{"formula": "TiIrPtNi", "sg": "Pmmm", "xc": "PET-OMat-S (machine-learned potential)", "remark": "without LO-TO splitting", "ω_max(Γ) [cm^-1]": 223}
{"formula": "Ta2CuPdAl2", "sg": "C2/m", "xc": "r²SCAN+rVV10", "formation energy per atom [eV atom⁻¹]": -0.40}
{"formula": "ordered GaAs0.5Sb0.5", "sg": "Cm", "case": "ε_[100] = -3%, uniaxial", "xc": "PBEsol", "lowest Γ-point phonon frequency excluding acoustic modes (imaginary reported as negative) [cm^-1]": 40.30}
{"formula": "HfAu", "sg": "P4/nmm", "xc": "PBEsol", "formation energy per atom [eV atom⁻¹]": -0.57}
{"formula": "HfTaNbC3", "sg": "Imm2", "case": "ε_[100] = -1%, uniaxial", "xc": "r2SCAN", "a [Å]": 3.165, "cell length b [Å]": 4.530, "unit cell dimension c [Å]": 9.621, "ρ [g/cm^3]": 11.76, "average nearest-neighbor distance [Å]": 2.241, "shortest Ta–neighbor distance in the first coordination shell [Å]": 2.226}
{"formula": "ordered Sr0.5Ca0.5O", "sg": "R-3m", "xc": "AM05", "hole conductivity effective mass (directional harmonic mean) [m_e]": 0.812, "shear modulus (VRH average) [GPa]": 67.86, "E_Hill [GPa]": 166.2, "elastic tensor component C11 [GPa]": 187.9, "elastic tensor component C12 [GPa]": 56.70}
{"formula": "MgLu2SiO6", "sg": "R-3", "xc": "WC", "conduction-band effective mass [m_e]": 0.39}
{"formula": "kesterite CZGeS", "case": "(110) plane strained biaxially by -1.5%", "xc": "PBE0-1/3", "calculated band-gap energy [eV]": 3.44, "expt.": "unstrained Cu2ZnGeS4 (I-4): band gap = 2.07 eV (300 K, optical transmission)"}
{"formula": "CaMg2Pt2", "sg": "I4/mmm", "xc": "PET-OMat-S (machine-learned potential)", "volume per atom [A^3/atom]": 21.0}
{"formula": "BeHgMnTe3", "sg": "Imm2", "xc": "MACE-MPA-0 (machine-learned potential)", "remark": "not the ground state; without LO-TO splitting", "ω_max(Γ) [cm^-1]": 444}
{"formula": "ordered In0.5Ga1.5NAs", "sg": "R3m", "xc": "HSE06", "density of electronic states g(E) within roughly 0.2 eV on either side of the Fermi level [states/eV per atom]": 0.111}
{"formula": "ordered TlBr0.6I0.4", "sg": "C2/m", "xc": "r2SCAN", "calculated band-gap energy [eV]": 2.44}